First-principles data

We ran r2SCAN meta-GGA on PbSnS2 [R-3m] and found that its lowest optical phonon at the zone centre (negative if imaginary) is -51.08 cm⁻¹. When antiperovskite Li₃SeF is calculated with r2SCAN meta-GGA, the volume is 12.3 Å³ per atom. We ran SCAN on CsCl-type iron monosilicide (remark: doubtful) and found that its mean Fermi velocity is 1.936 10⁵ m/s. When HgSbP [Cm] (uniaxial strain ε = -0.8% along [010]) is calculated with r2SCAN+D3(BJ), the lattice constant a is 6.403 Å, the lattice constant b is 3.664 Å, the lattice constant c is 7.499 Å, the density is 6.950 g/cm³, the mean distance to the nearest neighbour is 2.839 Å and the shortest distance from Hg to its first shell of neighbours is 3.396 Å. We ran r2SCAN meta-GGA on CuAu-ordered copper indium sulfide [P4̄m2] and found that its hole mass (harmonic mean over directions) is 0.223 m_e and its energy relative to the I-42d structure is 1.08 meV/atom. When CuInS2 (roquesite, I-42d) is measured, the hole mass is 1.3 m_e (Hall effect). When Zn₄MgO₅ [I4/mmm] (-0.75% isotropic strain within the (100) plane) is calculated with r2SCAN meta-GGA, the mean lattice thermal conductivity at 300 K is 11.34 W/(m K), the lattice thermal conductivity across the c axis at 300 K is 12.04 W/(m K) and the mean lattice thermal conductivity at 300 K with a single isotope of each element is 11.48 W/(m K). When MgCN2 [Pnma] is calculated with DFT (PBEsol), the volume is 10.5 Å³ per atom. When Rh₄ZrHf [F4̄3m] is calculated with MACE-MPA-0 (machine-learned potential), the volume is 16.6 Å³ per atom. We ran r2SCAN+rVV10+SOC on Sc4AsSb2Bi [P2/m] (-1.2% biaxial strain in the (001) plane) and found that its calculated band gap is 0.00 eV. When fluorite calcium fluoride (under +2.25% shear between [110] and [001]) is calculated with DFT (PBEsol) (remark: without LO-TO splitting), the highest zone-center phonon is 321 cm⁻¹. As measured, unstrained CaF2 (fluorite, Fm-3m) has a highest zone-centre phonon of 323 cm⁻¹ (single crystal, 300 K, Raman spectroscopy). We ran DFT-LDA on 2H-tantalum disulfide (uniaxial strain ε = -1.5% along [11̄00]) and found that its density of states within about 0.2 eV of the Fermi level is 0.775 states/eV per atom. When Ag₂MgGeS₄ [P4̄2m] is calculated with DFT (PBEsol) (remark: without LO-TO splitting), the highest zone-center phonon is 351 cm⁻¹. When Zn₂SnBe₂S₅ [Imm2] is calculated with optB88-vdW, the formation energy is -0.91 eV per atom. We ran DFT (PBEsol) on indium vanadate [I4₁/amd] and found that its static dielectric constant is 21.1. We ran r2SCAN meta-GGA on Sn4SiGe5 [R3m] and found that its density of states within about 0.2 eV of the Fermi level is 0.066 states/eV per atom. When NiAs-type niobium monosulfide is calculated with PBEsol+DMFT, the largest lasting moment of a d shell in the paramagnet is 0.111 μB, the largest instantaneous moment of a d shell is 1.693 μB and the mass enhancement of the quasiparticles is 1.124.